Calculated properties

When a (010) slab of monoclinic AgCu$_{2}$AlGeS$_{5}$ [Cc] is calculated with DFT (r2SCAN), the E$_{surf}$ is 0.44 J/m^2.
We ran r2SCAN with the gap of G0W0 from r2SCAN, with independent particles on half-Heusler HfPdSn (gap: G0W0, wavelength: 365, period: 100, width: 30, height: 150) and found that its film n at 365 nm is 3.85 and its extinction coefficient κ of the film at a wavelength of 365 nm is 3.08.
When hexagonal La$_{3}$AlCrTe$_{7}$ [P6$_{3}$] is calculated with DFT (r2SCAN), the mean atomic volume is 32.1 Å³ per atom.
When orthorhombic Ni$_{2}$GaAs [Pmc2$_{1}$] is calculated with DFT (r2SCAN), the mean atomic volume is 13.4 Å³ per atom.
We ran DFT (r2SCAN) on AgAlSe2 [P212121] and found that its ΔH$_{f}$ is -0.73 eV atom⁻¹.
We ran DFT (r2SCAN) on a (010) slab of monoclinic Sc$_{4}$ZrAu$_{5}$ [C2/m] and found that its E$_{surf}$ is 1.26 J/m^2.
When Be3V2O8 [P-4] is calculated with DFT (r2SCAN), the shear elastic modulus is 50 GPa and the E is 125 GPa.
We ran DFT (r2SCAN) on tetragonal CaPt$_{2}$O$_{4}$ [P4$_{2}$/mmc] and found that its ρ$_{calc}$ is 8.89 g cm⁻³, its signed distance to the hull of all other phases (positive above) is 119 meV atom⁻¹, its atomisation energy per atom is 4.87 eV atom⁻¹ and its density of states at the Fermi level is 0.64 per eV per atom.
When ScSiO2N [P63cm] is calculated with DFT (r2SCAN), the net magnetization is 0.00 μB per atom.
We ran r2SCAN with the gap of HSE06, with independent particles on ZnBeTe2 [Pca21] and found that its maximum principal index of refraction at λ = 633 nm is 2.84.
We ran DFT (PBEsol) on tetragonal ZnGa$_{2}$GeN$_{4}$ [I$\bar{4}$2m] (temperature: 300) and found that its lattice thermal conductivity along the most conductive direction at 300 K from the Boltzmann transport equation with PBEsol is 90.57 W/m·K, its PBEsol-BTE mean phonon thermal conductivity at 300 K neglecting phonon-isotope scattering is 97.72 W/m·K, its four-phonon scattering fraction for heat-carrying phonons at 300 K (BTE, PBEsol) is 3.7 %, its mean free path at which the normalised cumulative κ$_{ph}$ reaches 0.5 at 300 K in PBEsol BTE calculations is 364.4 nm, its lattice thermal conductivity along the a axis at 300 K from the Boltzmann transport equation with the PBEsol functional is 87.12 W/m·K and its κ$_{L}$ along b at 300 K (BTE, PBEsol) is 87.12 W/m·K.
When Tl2LuSc5Te10 [C2/m] (temperature: 300) is calculated with DFT (r2SCAN), the lattice contribution to the thermal conductivity at 300 K, maximized over direction (Boltzmann equation, r2SCAN functional) is 0.64 W/m·K, the average LTC at 300 K excluding isotope scattering, from r2SCAN Boltzmann transport calculations is 0.42 W/m·K, the four-phonon contribution to the total scattering rate of heat-carrying phonons at 300 K (BTE, r2SCAN) is 19.4 %, the thermal-conductivity-weighted median phonon mean free path at 300 K from r2SCAN BTE calculations is 2.0 nm, the aa component of the lattice thermal conductivity tensor at 300 K (BTE with r2SCAN force constants) is 0.22 W/m·K and the component of the lattice thermal conductivity tensor along b at 300 K (DFT-r2SCAN, BTE) is 0.64 W/m·K.
When HoAgS2 [R-3m] is calculated with r2SCAN+rVV10, the ΔH$_{f}$ is -1.55 eV atom⁻¹.
We ran DFT (LDA) on a (107) slab of tetragonal Au$_{2}$Be [I4/mmm] and found that its E$_{surf}$ is 1.33 J/m^2.
We ran DFT (PBEsol) on SrCu2Al2Si [Cmmm] and found that its shear elastic modulus is 55 GPa and its E is 137 GPa.
We ran r2SCAN+rVV10 on tetragonal MgGa$_{2}$SnAs$_{4}$ [I$\bar{4}$2m] and found that its net magnetization is 0.00 μB per atom.
We ran Boltzmann transport at a constant relaxation time (r2SCAN's bands fitted to HSE06's, with spin-orbit coupling) on rhombohedral Sr$_{7}$Sn$_{2}$Bi$_{2}$ [R$\bar{3}$m] (temperature: 900, bands: hse06, doping: 19) and found that its thermopower at n = 10¹⁹ cm⁻³ and T = 900 K within the constant scattering time approximation is -494 uV/K, its transport effective mass at an electron density of 10¹⁹ cm⁻³ and 900 K is 1.32 m_e, its electron Fermi-surface complexity factor (carrier density 10¹⁹ cm⁻³, T = 900 K) is 1.4, its doping-optimized n-type power factor at 900 K for a 10 fs scattering time is 27.0 μW/(cm K²), its peak thermoelectric power factor (PF) for electrons along the most favorable axis at 900 K with a constant relaxation time of 10 fs is 36.9 μW/(cm K²) and its n-type PF_best/PF_worst at 900 K and the optimal doping for the best axis is 4.9.
When a (010) slab of monoclinic Pb$_{2}$GeTa$_{4}$O$_{13}$ [P2$_{1}$] is calculated with DFT (r2SCAN) (remark: may be polar), the E$_{surf}$ is 1.08 J/m^2.
When rhombohedral CsMo$_{2}$O$_{6}$ [R3m] is calculated with r2SCAN+rVV10, the ΔH$_{f}$ is -2.23 eV atom⁻¹.
When monoclinic calcium monoaluminate [P2$_{1}$] is calculated with r2SCAN, of the electrons alone, at long wavelengths, the birefringence is 0.014 and the refractive index n is 1.665. In the lab, CaAl2O4 (P21/c) shows a size of the birefringence of 0.02 (single crystal, at 589 nm) and a refractive index of 1.643 (at 589 nm, single value).
When a (11$\bar{2}$6) slab of rhombohedral SrCu$_{2}$Ga [R$\bar{3}$m] is calculated with DFT (PBEsol), the E$_{surf}$ is 1.01 J/m^2.
We ran hybrid DFT (HSE06) on orthorhombic GaAlN$_{2}$ [Pmn2$_{1}$] and found that its theoretical E$_{gap}$ is 4.06 eV.
When hexagonal WMoC$_{2}$ [P$\bar{6}$m2] is calculated with DFT (r2SCAN), the ρ$_{calc}$ is 12.15 g cm⁻³, the signed distance to the hull of all other phases (positive above) is 2 meV atom⁻¹, the atomisation energy per atom is 7.37 eV atom⁻¹ and the density of states at the Fermi level is 0.17 per eV per atom.
We ran hybrid DFT (HSE06) on trigonal NiSeS [P3m1] and found that its theoretical E$_{gap}$ is 0.00 eV.
We ran DFT (r2SCAN) on a (11$\bar{2}$) slab of monoclinic CoNiSi [C2/m] and found that its work function Φ is 4.92 eV.
When triclinic TlCu$_{3}$In$_{6}$SiTe$_{13}$ [P1] is calculated with r2SCAN+rVV10, the aa component of the lattice thermal conductivity tensor at 300 K (BTE with r2SCAN force constants) is 0.71 W/m·K, the component of the lattice thermal conductivity tensor along b at 300 K (DFT-r2SCAN, BTE) is 0.71 W/m·K, the lattice thermal conductivity κ$_{L}$ in the c direction at 300 K from the phonon BTE with the r2SCAN functional is 0.76 W/m·K, the thermal-conductivity-weighted median phonon mean free path at 300 K from r2SCAN BTE calculations is 86.6 nm, the average LTC at 300 K excluding isotope scattering, from r2SCAN Boltzmann transport calculations is 0.72 W/m·K and the four-phonon contribution to the total scattering rate of heat-carrying phonons at 300 K (BTE, r2SCAN) is 15.0 %.
When hexagonal W$_{5}$PtC$_{4}$ [P$\bar{6}$m2] is calculated with DFT (r2SCAN), the reflectance at a wavelength of 58.4 nm from time-dependent density functional theory is 34.1 %, the reflectance at a wavelength of 30.4 nm from time-dependent density functional theory is 0.67 %, the attenuation length at a wavelength of 58.4 nm from time-dependent DFT is 4.9 nm and the attenuation length at a wavelength of 30.4 nm from time-dependent DFT is 15.2 nm.
When Zr3Sn [Pm-3m] is calculated with r2SCAN+rVV10, the mean atomic volume is 22.1 Å³ per atom. Measurements on Zr3Sn (Pm-3n) find a volume of 22.31 Å³/atom (diffraction).
We ran DFT (LDA) on tetragonal NaPt$_{2}$Be$_{2}$ [I4/mmm] and found that its bulk modulus K is 63 GPa.
We ran G0W0 from r2SCAN on orthorhombic Ac$_{2}$Te$_{3}$S$_{2}$ [Cmmm] and found that its inelastic lifetime τ of 2 eV electrons in the G0W0 approximation is 21.0 fs, its inelastic mean free path of electrons at 2 eV from one-shot GW is 11.1 nm, its inelastic mean free path of electrons at 5 eV from one-shot GW is 1.7 nm, its hot-hole lifetime at 2 eV (G0W0) is 14.6 fs and its hole λ$_{inel}$ (2 eV, G₀W₀) is 6.9 nm.
When tetragonal Cu$_{2}$ZnNiTe$_{4}$ [I$\bar{4}$2m] is calculated with r2SCAN+rVV10, the mean atomic volume is 25.1 Å³ per atom.
We ran DFT (r2SCAN) on hexagonal Hg$_{3}$Ge$_{18}$O$_{6}$N$_{20}$ [P$\bar{6}$] and found that its ΔH$_{f}$ is -0.43 eV atom⁻¹.